DFT results

With TASK, we obtain for Be₂Hg₄TeSe₅ (space group #8) a calculated band gap of 1.00 eV.
Calculations on Be₄S₃O (space group #215) with r²SCAN yield a formation energy of -1.48 eV/atom.
As measured, Nb2N (P-31m) has a formation enthalpy of -255.6 kJ/mol, or -0.8832 eV/atom (298.15 K, combustion bomb calorimetry). With r²SCAN, we obtain for β-diniobium nitride a formation energy of -1.06 eV/atom.
Calculations on HfTa₃CN₃ (space group #156) with r2SCAN+SOC yield a formation energy of -1.24 eV/atom.
With GGA-PBEsol, we obtain for CsKRb2Ag4Te4 (space group I4mm) a bulk modulus of 22 GPa.
With r²SCAN, we obtain for MgSc₂Se (space group #166) a density of 3.483 g/cm³, a mean distance to the nearest neighbour of 2.797 Å, a lattice constant a of 3.614 Å, a lattice constant c of 24.43 Å and a mean distance from the Se site to its 6 nearest neighbours of 2.666 Å.
Calculations on magnesium orthogermanate (space group #74) with optPBE-vdW (remark: doubtful: it includes the strain energy of another functional's geometry) yield a formation energy of -2.56 eV/atom.
With GGA-PBEsol, we obtain for Na3BrI2 (space group I4/mmm) a volume of 30.7 Å³/atom.